Simulation summary

Compound; Space group; System; Theory; Remark; Result; experiment
Mg3Ni18Pt2B6; Fmm2, No. 42; intermediate pair; PBE; doubtful; density of electronic states g(E) within roughly 0.4 eV on either side of the Fermi level 0.711 states/eV per atom; -
ScAlO3 (scandium orthoaluminate); R3c, No. 161; -; PBEsol; -; reciprocal of the direction-averaged inverse hole effective mass 1.066 m_0; -
In2Sc2GaAlN6; Cm; -; RPBE; doubtful: it includes the strain energy of another functional's geometry; enthalpy of mixing ΔH_mix from the Cm end members In2Ga3AlN6 and In2Sc3AlN6 4.121 meV per atom; -
NbPS; Immm; neutral S-on-Nb antisite, 30-atom cell, from the pure elements; r²SCAN; -; E_f 4.68 eV; -
Sn3ZnO4; I4mm, No. 107; 2D sheet, 2-layer-thick film; PBE+D3(BJ); doubtful; IP 5.06 eV; -
NbWSe2S2; P3m1; neutral Se vacancy (next to 3 W), 24-atom cell; PBE; -; density of electronic states g(E) within roughly 0.4 eV on either side of the Fermi level 0.438 states/eV per atom; -
Ni2B; I4/mcm; (101) surface, 8.1 Å film; PBEsol; -; density of electronic states g(E) within roughly 0.2 eV on either side of the Fermi level 0.634 states/eV per atom; -
hexagonal gallium monotelluride; -; 2D sheet, 3-layer-thick film; r2SCAN+D3(BJ); -; cleavage energy 0.25 J/m^2; -
ordered MoS1.5Se0.5; P2/m, No. 10; 2D sheet, 1L; r²SCAN; doubtful; electron affinity (EA) 3.91 eV; -
ordered Ge0.5Si0.5P(010) slab; Cm, No. 8; 5.2 Å thick film; LDA; -; density of electronic states g(E) within roughly 0.2 eV on either side of the Fermi level 0.489 states/eV per atom; -
tetragonal lead(II) tungstate; -; -; r²SCAN; -; mean atomic volume 15.1 Å3/atom; volume = 14.99 Å³/atom (290 K, diffraction)
2H-WSSe; P63mc, No. 186; 2D sheet, 2-layer-thick film; HSE06@PBE; doubtful; IP 5.87 eV; -
GeSSe; P3m1, No. 156; 2D sheet, 3-layer-thick film; RPBE+D3; doubtful; work function φ 5.38 eV; -
FeCo2Pt(110) slab; Pmmm, No. 47; 4.2 Å thick film; PBE; -; net magnetic moment μ 1.69 μB/atom; -
TaPbSe2; P-6m2; (11-20) surface, 7.0 Å film; r²SCAN; doubtful: it includes the strain energy of another functional's geometry; surface energy σ 0.81 J/m^2; -
BaSrZr2O6; Amm2; -; PBE; -; "density 5.682 g/cc; avg. NN distance rNN 2.223 Å; unit cell dimension a 4.203 Å; unit cell dimension b 8.327 Å; mean bond length at the Zr site for 5-fold coordination 2.095 Å"; -
manganese metatitanate-I; -; Ti_Mn^{0}, 40-atom supercell, elemental reference states; vdW-DF; doubtful: it includes the strain energy of another functional's geometry; E_f -1.88 eV; -
NbW2CN2; P3m1, No. 156; V_W^{0} (next to 3 C and 3 N), supercell of 24 atoms; PBE; -; density of electronic states g(E) within roughly 0.4 eV on either side of the Fermi level 0.320 states/eV per atom; -
ZrSn2S6; C2/m, No. 12; 2D sheet, 1L; LDA; -; electron affinity (EA) 5.95 eV; -
Cd2PbHg3S3Se3; P31m; -; r²SCAN; doubtful; reciprocal of the direction-averaged inverse hole effective mass 1.389 m_0; -
Ba3ZrHf2O9; P4/mmm; neutral Hf vacancy, 30-atom cell, from the pure elements; PBEsol; -; E_f 16.99 eV; -
ordered Sn0.25Si0.25Ge0.5(11-20) slab; P3m1, No. 156; 8.2 Å slab, dangling bonds saturated with H; PBEsol; -; "centre-to-centre vertical distance between the film's highest and lowest atoms other than hydrogen 6.298 Å; minimum interatomic distance excluding H atoms 2.400 Å"; -
NaLi6Sc; R-3m; (10-10) surface, 5.8 Å film; RPBE; doubtful: it includes the strain energy of another functional's geometry; surface energy σ 0.43 J/m^2; -
Cs3P2Cl9; P-3m1, No. 164; -; r²SCAN; -; "unit cell dimension a 7.405 Å; cell length c 8.881 Å"; -
TiWC(11-20) slab; P3m1, No. 156; 7.5 Å thick film; PBE; -; surface energy σ 3.27 J/m^2; -
ordered Hf0.5Ti0.5SiO4; P1, No. 1; -; PBE; -; enthalpy of mixing ΔH_mix from the C2 end members TiSiO4 and HfSiO4 -2.841 meV per atom; -
GaAlAsN; Cm, No. 8; -; revPBE+D3(BJ); doubtful: it includes the strain energy of another functional's geometry; formation energy -0.46 eV/atom; -
Ta2NbSi6(001) slab; C222, No. 21; 13.2 Å thick film; PET-OMAD-S (machine-learned potential); -; surface energy σ 2.29 J/m^2; -
1T-platinum(IV) selenide; -; 2D sheet, 1L; r²SCAN; -; electron affinity (EA) 4.40 eV; -
AgCuAl2(110) slab; Pmmm, No. 47; 4.1 Å thick film; PBEsol; -; surface energy σ 1.13 J/m^2; -
SrGa4; I4/mmm; -; PBE; -; mean atomic volume 22.1 Å3/atom; volume = 21.22 Å³/atom (120 K, diffraction)
diamond cubic elemental silicon(001) slab; -; 9.6 Å slab, dangling bonds saturated with H; LDA; -; electron affinity (EA) 4.02 eV; -